DFT results

At the HSE06 hybrid DFT level, the orthorhombic CsYbI3 (001) surface (Pnma) (film thickness 12.5 Å) (remark: 4f levels left out) shows a calculated band gap of 4.7 eV.
At the r2SCAN+rVV10 level, rhombohedral SrMnF6 (R-3m) (remark: doubtful) shows a mean electron effective mass of 2.16 electron masses.
At the HSE06 hybrid DFT level, the point defect Se_Si in wurtzite-stannite MgCu2SiS4 (1-in-4 replacement) shows a calculated widest gap near the Fermi level of 1.587 eV and a calculated gap between filled and empty levels of 1.587 eV. When undoped MgCu2SiS4 (orthorhombic, Pmn21) is measured, the band gap is 3.2 eV.
At the DFT-LDA level, ZnO (I4/m) (remark: doubtful: it includes the strain energy of another functional's geometry) shows a formation energy of -1.6 eV per atom. When ZnO (wurtzite, P63mc) is measured, the formation enthalpy is -350.5 kJ/mol (298.15 K).
At the r2SCAN meta-GGA level, monoclinic Ta3MoIr8Co4 (Cm) shows a calculated band gap of 0.0 eV.
At the HSE06 hybrid DFT level, Zn substituting for B in a sheet of UB2O6 (1 in 6) shows a calculated widest gap near the Fermi level of 3.171 eV, a calculated gap between filled and empty levels of 1.065 eV, a net spin moment of the cell of 1 μB and a largest spin moment on one atom of 0.459 μB.
At the BEEF-vdW level, the point defect V_Si^0 (site 2 of 4) in orthorhombic W3Ti5Si8 (Pmm2) (supercell size: 32 atoms) shows a density of states within about 0.4 eV of the Fermi level of 0.658 states/eV per atom.
At the HSE06 hybrid DFT level, monoclinic Cd2Zn4STe4Se (Cm) shows a mean distance from Te to its 4 nearest neighbours of 2.697 Å and a mean distance from Se to its 4 nearest neighbours of 2.544 Å.
According to HSE06 hybrid DFT, triclinic Y6CoBr10 (P-1) has a calculated band gap of 0.7 eV.
According to LDA+SOC, the point defect V_Ir^0 (next to 10 Ir and 2 Nb) in cubic NbIr7 (Fm-3m) (32-atom cell, Nb-rich growth conditions) (remark: doubtful: it includes the strain energy of another functional's geometry) has a formation energy of 2.4 eV.
At the DFT (PBEsol) level, monoclinic Sc2Mn2Ga2C (C2/m) shows a volume of 14 Å³ per atom.
At the HSE12s level, monoclinic MgTi5N6 (C2/m) shows a density of states within about 0.4 eV of the Fermi level of 0.262 states/eV per atom.
At the r2SCAN+SOC level, KAu3Sn3 (Pmmn) shows a formation energy of -0.3 eV per atom.
At the MACE-MPA-0 (machine-learned potential) level, the point defect Co_Al in tetragonal Pt3Al (P4/mbm) (1-in-8 replacement) shows a substitution energy of 2.9 eV.
According to HSE06 hybrid DFT, the point defect Ti_Nb^0 (next to 1 C and 5 N) in tetragonal Ti3Nb2CN4 (I4mm) (50-site supercell, all Δμ = 0 relative to the elemental phases) (remark: doubtful: it includes the strain energy of another functional's geometry) has a formation energy of -1.4 eV.
At the DFT (PBEsol) level, tetragonal Al2SiSe (I-42d) shows a bulk modulus of 63 GPa.
At the r2SCAN meta-GGA level, the point defect La_Ti (14-fold site) in hexagonal Ti (titanium) (P6/mmm) (5.56% La substitution) shows a lattice constant a of 4.637 Å, a lattice constant c of 2.874 Å, a mean distance from the doped site to its 14 nearest neighbours of 3.094 Å and a change in volume per atom of 4.840 %.
According to optB88-vdW, the point defect Si_Cu in chalcopyrite copper indium ditelluride (1-in-8 replacement) (remark: doubtful: it includes the strain energy of another functional's geometry) has a substitution energy of 2.1 eV.
At the DFT-LDA level, monoclinic Cu2CdSiS3Se (Cm) shows a calculated band gap of 0.7 eV.
At the DFT (PBEsol) level, tetragonal Zr2Al3 (P4/m) shows a formation energy of -0.5 eV per atom. When Zr2Al3 (orthorhombic Zr2Al3 type (oF40), Fdd2) is measured, the formation enthalpy is -298 kJ/mol (298 K, solution calorimetry in liquid Al).
At the mBEEF level, the point defect N_i^0 in rhombohedral Ca2PtNi3 (R-3m) (24-site supercell, all Δμ = 0 relative to the elemental phases) (remark: doubtful: it includes the strain energy of another functional's geometry) shows a formation energy of -0.4 eV.
According to PET-MAD-S 1.6 (machine-learned potential), Nb3Cu2 (I4/mmm) has a lowest optical phonon at the zone centre (negative if imaginary) of 96.66 cm⁻¹.
According to SCAN+rVV10, a 2D sheet of monoclinic ordered W0.5Mo0.5S1.5Se0.5 (C2/m) (3-layer) has a hole mass (harmonic mean over directions) of 0.837 m_e.
According to BLYP, the point defect V_Sb^0 (next to 1 Al and 3 In) in triclinic ordered In0.75Al0.25As0.5Sb0.5 (P1) (supercell size: 32 atoms) has a calculated gap between filled and empty levels of 0.000 eV.
At the DFT (PBEsol) level, Ba4IrCuZn2 (P-6m2) shows a density of states within about 0.4 eV of the Fermi level of 0.770 states/eV per atom.
According to DFT (PBEsol), a neutral Ga-on-Al antisite (site 2 of 3) in GaAl5Sb6 (R3) (48-atom cell, from the pure elements) has a formation energy of 0.0 eV.
According to MS1, the point defect Mn_Mg (next to 4 In and 8 Mg) in tetragonal ordered Mg3In0.5Al0.5 (P4/mmm) (1-in-24 replacement) (remark: doubtful) has a net spin moment of the cell of 3.598 μB.
At the mTASK level, the orthorhombic Cs2PdTe2 (010) surface (Immm) (film thickness 16.4 Å) shows an electron affinity of 2.5 eV.
At the SevenNet-0 (machine-learned potential) level, Co5Cu2 (Immm) shows a volume of 11 Å³ per atom.
At the PET-OMat-S (machine-learned potential) level, the zircon scandium orthovanadate (110) surface (film thickness 4.8 Å) shows a surface energy of 0.6 J/m².
At the HSE06 hybrid DFT level, the (100) surface of Pt2NiCu3 (C2/m) (7.8 Å film) (remark: doubtful: it includes the strain energy of another functional's geometry) shows a surface energy of 1.9 J/m².
At the DFT (PBEsol) level, tetragonal ordered Cs0.5Rb0.5BrF (I4mm) shows a shear modulus (Hill average) of 7.63 GPa, a Young's modulus (Hill average) of 20.32 GPa, an elastic constant C11 of 27.42 GPa, an elastic constant C12 of 12.72 GPa and an elastic constant C13 of 12.96 GPa.